Compound & Symmetry & System & Method & Average lattice thermal conductivity at room temperature [W m⁻¹ K⁻¹] & Lattice thermal conductivity κ$_{⊥}$ (normal to c) at room temperature [W m⁻¹ K⁻¹] & Phonon thermal conductivity along the c-axis at room temperature [W m⁻¹ K⁻¹] & Isotropic average of the lattice thermal conductivity tensor at room temperature in the absence of isotopic disorder [W m⁻¹ K⁻¹] & measured \\
\hline
wurtzite ZnS & P63mc & -0.8% uniaxial strain along [11-20] & PET-OMAD-S (machine-learned potential) & 42.13 & 42.10 & 42.21 & 48.09 & unstrained ZnS (F-43m): thermal conductivity 27 W/(m K) (300 K), thermal conductivity 27 W/(m K) (m-ZnS grade); unstrained ZnS (wurtzite, P63mc): thermal conductivity 27 W/(m K) (in the basal plane) \\